DFT-PBEsol predicts that monoclinic ordered Sc0.6In0.2Ga0.2N in Cm, monoclinic (biaxial ε∥ = -2.4%, (001) plane) has an a-axis length of 10.23 Å, a unit-cell edge length b of 3.085 Å, a length of lattice vector c of 7.747 Å, a mass per unit volume of 5.948 g/cc, a mean nearest-neighbour (NN) spacing of 2.148 Å and a shortest Sc–neighbor distance in the first coordination shell of 2.133 Å.

DFT-PBEsol predicts that tetragonal Pb3Ru2O7 (lead ruthenium oxide) in I4/mmm, tetragonal has a mass per unit volume of 9.893 g/cc, a mean nearest-neighbour (NN) spacing of 2.113 Å, an a-axis length of 3.862 Å, a length of lattice vector c of 21.06 Å and an average distance from the Pb site to its first coordination shell of 2.737 Å.

DFT (LDA) predicts that orthorhombic VSbO5 in Amm2, orthorhombic (under +6.75% shear between [001] and [010]) has a maximum first-shell Sb–neighbour separation r_max of 2.043 Å.

DFT-PBE predicts that orthorhombic Pb2TiSnO6 (lead titanium tin oxide) in Pmm2, orthorhombic (+1% [100] uniaxial strain, lateral dimensions fixed) has a mean nearest-neighbour (NN) spacing of 2.064 Å, a shortest Pb–neighbor distance in the first coordination shell of 2.511 Å and a maximum first-shell Pb–neighbour separation r_max of 2.906 Å.

rev-vdW-DF2 predicts that 1T-PtS2 in P-3m1 (-3.6% biaxial strain in the (0001) plane) has a lowest ω_opt(Γ) (< 0 if imaginary) of 294.6 cm^-1.

MACE-MPA-0 (machine-learned potential) gives fluorite-type Al2Cu in Fm-3m, cubic a total energy with respect to the I4/mcm structure of -27.29 meV per atom.

SevenNet-0 (machine-learned potential) predicts that Hg2SbI in P-6m2 (at 0.5 GPa) has a cell volume per atom of 30.4 Å3/atom.

DFT-r2SCAN predicts that face-centered cubic Cd has a cell volume per atom of 21.7 Å3/atom. In the lab, Cd (P63/mmc) shows a volume of 21.59 Å³/atom (diffraction).

DFT-PBE gives a sheet of C (uniaxial ΔL/L0 = -1% along the in-plane direction orthogonal to a shortest lattice vector) a thickness between the outermost atoms of 0.000 Å.

SCAN predicts that rhombohedral ordered Sn0.25Si0.25Ge0.5 in R3m, rhombohedral has a cell volume per atom of 24.9 Å3/atom.

PET-MAD-S 1.6+D3(BJ) (machine-learned potential) predicts that rhombohedral ordered Ge2.5Si0.5N4 in R-3m, rhombohedral has a bulk modulus B0 of 252 GPa.

DFT-PBEsol predicts that orthorhombic Li2SiO3 in Cmc21, orthorhombic has a mass per unit volume of 2.534 g/cc, a mean nearest-neighbour (NN) spacing of 1.726 Å, an a-axis length of 9.391 Å, a unit-cell edge length b of 5.382 Å, a length of lattice vector c of 4.666 Å and a ⟨dNN⟩ (Li site, 5-fold coordination) of 2.142 Å. In experiments on it, the density is 2.52 g/cm³ and a = 9.36, b = 5.395, c = 4.675 Å (diffraction, on the paper's own axes).